Ti4Si3Ge in P2/m, +4.5% uniaxial strain along [100]; r2SCAN meta-GGA; mean atomic volume 15.2 Å3/atom
Au2Cu3NiBi2 in Amm2; MACE-MPA-0 (machine-learned potential); mean atomic volume 18.2 Å3/atom
monoclinic Mn2Ca3N4 in C2/m, FM; DFT (PBEsol); mean atomic volume 12.8 Å3/atom
trigonal ZnHg2SeTe2 in P3m1, P = 2 GPa; Stillinger-Weber (force field); mean atomic volume 28.4 Å3/atom
trigonal Sn2WS5Se in P3m1; rev-vdW-DF2; mean atomic volume 21.7 Å3/atom
CdSnBi2 in Fm-3m; DFT (PBEsol); mean atomic volume 27.6 Å3/atom
Mn7Fe in Fm-3m; MACE-MPA-0 (machine-learned potential); mean atomic volume 11.1 Å3/atom
cubic AlRu7 in Fm-3m; r2SCAN meta-GGA; mean atomic volume 13.6 Å3/atom
tetragonal SnSrO3 in I4/mcm, -2.4% uniaxial strain parallel to [110]; DFT (PBEsol); mean atomic volume 13.1 Å3/atom [expt.: unstrained SnSrO3 (Pnma): volume 13.07 Å³/atom (diffraction)]
cubic Fe3Cr in Pm-3n; PET-OMat-S (machine-learned potential); mean atomic volume 11.7 Å3/atom
orthorhombic IrMo in Pnma, -3% uniaxial strain parallel to [001]; DFT (PBEsol); mean atomic volume 14.4 Å3/atom [expt.: unstrained IrMo (Pmma): volume 14.64 Å³/atom (diffraction)]
tetragonal GaZn2LiO4 in I-42m; r2SCAN meta-GGA; mean atomic volume 11.3 Å3/atom
chalcopyrite SnCdAs2, ε_biax = +3% in the (001) plane; mBEEF; mean atomic volume 29.3 Å3/atom
δ-VPO5, +2% uniaxial strain parallel to [001]; vdW-DF3-opt1; mean atomic volume 12.4 Å3/atom [expt.: unstrained VPO5 (Pnma): volume 11.87 Å³/atom (diffraction)]
rhombohedral ZnPd3Mg4 in R-3m; DFT (PBEsol); mean atomic volume 15.9 Å3/atom
trigonal Zn5HgSe2Te4 in P3m1; HSE06 hybrid DFT; mean atomic volume 28.0 Å3/atom
Ba3FeTa2O9 in P-3m1, -1.5% biaxial strain in the (0001) plane; CHGNet 0.3.0 (machine-learned potential); mean atomic volume 14.1 Å3/atom
A15 Nb3Te; AM05; mean atomic volume 17.9 Å3/atom
orthorhombic ZnMg3CsPAs2 in Pmm2; GAM; mean atomic volume 26.7 Å3/atom
Cs2YScO4 in P-3m1; HSE06 hybrid DFT; mean atomic volume 17.2 Å3/atom
trigonal ZnCd5S3Se3 in P3m1, ε_biax = -0.75% in the (10-10) plane; MACE-MPA-0 (machine-learned potential); mean atomic volume 27.0 Å3/atom
Zr3TiS8 in Cmmm; DFT (PBEsol); mean atomic volume 21.8 Å3/atom
hexagonal YSi2 in P6/mmm, +2% uniaxial strain parallel to [0001]; r2SCAN meta-GGA; mean atomic volume 19.4 Å3/atom [expt.: unstrained YSi2 (P6/mmm): volume 17.53 Å³/atom (diffraction)]
cubic MnSi in Pm-3m; PET-OMat-S (machine-learned potential); mean atomic volume 11.0 Å3/atom [expt.: MnSi (P213): volume 11.84 Å³/atom (diffraction)]
orthorhombic Al2Rh3Ni3 in Pmmm; DFT-LDA; mean atomic volume 11.9 Å3/atom
rhombohedral CaSiCl6 in R-3; HSE06 hybrid DFT; mean atomic volume 24.2 Å3/atom
Ba3CaCo2O8 in P-3m1; MACE-MPA-0 (machine-learned potential) (remark: not the ground state); mean atomic volume 16.8 Å3/atom
monoclinic ordered Ba0.2Ca0.8Te0.6Se0.4 in Cm, ε_biax = +2.4% in the (010) plane; r2SCAN+D4; mean atomic volume 32.7 Å3/atom
Ca2ScBiO6 in R-3; HSE06 hybrid DFT; mean atomic volume 13.2 Å3/atom
MnPd5 in Amm2, +1.5% uniaxial strain along [100]; DFT (PBEsol); mean atomic volume 14.5 Å3/atom
tetragonal SnPt6Ta in P4/mmm, ε_biax = -3% in the (001) plane; r2SCAN meta-GGA; mean atomic volume 15.6 Å3/atom
rhombohedral SrLi4As2 in R-3m; LAK; mean atomic volume 19.5 Å3/atom